NaSn2As2 (R-3m): calculated and measured properties

### Superconducting temperature
| source | value | notes |
|---|---|---|
| isotropic Eliashberg theory in PBEsol | 1.7 K | calculated |
| anisotropic Eliashberg theory in PBEsol | 1.8 K | calculated |
| lab | 1.3 K | by resistivity and specific heat, on single crystals |

### Resistivity at 300 K
| source | value | notes |
|---|---|---|
| DFT-PBEsol | 95.11 μΩ cm | calculated |
| lab | 290 μΩ cm | single crystal, in the basal plane, 295 K, two-probe |
| lab | 170 μΩ cm | single crystal, in the basal plane, 295 K, Hall-bar longitudinal resistance |

### Lattice constant c
| source | value | notes |
|---|---|---|
| DFT-r2SCAN | 27.65 Å | calculated |
| DFT-PBE | 28.05 Å | calculated |
| rev-vdW-DF2 | 27.62 Å | calculated |
| DFT-PBEsol | 27.52 Å | calculated |
| lab | 27.581 Å | diffraction |

### Lattice constant a
| source | value | notes |
|---|---|---|
| DFT-r2SCAN | 4.027 Å | calculated |
| DFT-PBE | 4.062 Å | calculated |
| rev-vdW-DF2 | 4.05 Å | calculated |
| DFT-PBEsol | 4.004 Å | calculated |
| lab | 4.004 Å | trigonal layered, SnAs bilayers, hexagonal setting, powder XRD |
| lab | 4 Å | rhombohedral layered Zintl phase, hexagonal setting, powder XRD |
| lab | 4.006 Å | diffraction |

### Volume
| source | value | notes |
|---|---|---|
| DFT-PBEsol | 25.46 Å³/atom | calculated |
| BLYP | 29.36 Å³/atom | calculated |
| PW91 | 27.23 Å³/atom | calculated |
| PET-OMAD-S (machine-learned potential) | 25.48 Å³/atom | calculated |
| r2SCAN+rVV10 | 25.45 Å³/atom | calculated |
| rev-vdW-DF2 | 26.17 Å³/atom | calculated |
| PET-OMat-S (machine-learned potential) | 26.88 Å³/atom | calculated |
| DFT-r2SCAN | 25.92 Å³/atom | calculated |
| vdW-DF3-opt2 | 25.99 Å³/atom | calculated |
| optB86b-vdW | 25.94 Å³/atom | calculated |
| DFT-PBE | 26.8 Å³/atom | calculated |
| DFT (LDA) | 24.65 Å³/atom | calculated |
| PET-MAD-S 1.6 (machine-learned potential) | 25.62 Å³/atom | calculated |
| MACE-MPA-0 (machine-learned potential) | 26.31 Å³/atom | calculated |
| lab | 25.55 Å³/atom | diffraction |

### Band gap
| source | value | notes |
|---|---|---|
| PW91 | 0.00 eV | calculated |
| AM05 | 0.00 eV | calculated |
| PBE+D3 | 0.00 eV | calculated |
| BLYP | 0.00 eV | calculated |
| rev-vdW-DF2 | 0.00 eV | calculated |
| vdW-DF3-opt2 | 0.00 eV | calculated |
| r2SCAN+SOC | 0.00 eV | calculated |
| DFT (LDA) | 0.00 eV | calculated |
| rSCAN | 0.00 eV | calculated |
| DFT-PBE | 0.00 eV | calculated |
| r2SCAN+D3(BJ) | 0.00 eV | calculated |
| r2SCAN+rVV10 | 0.00 eV | calculated |
| DFT-r2SCAN | 0.00 eV | calculated |
| DFT-PBEsol | 0.00 eV | calculated |
| lab | 0 eV | a metal, no gap |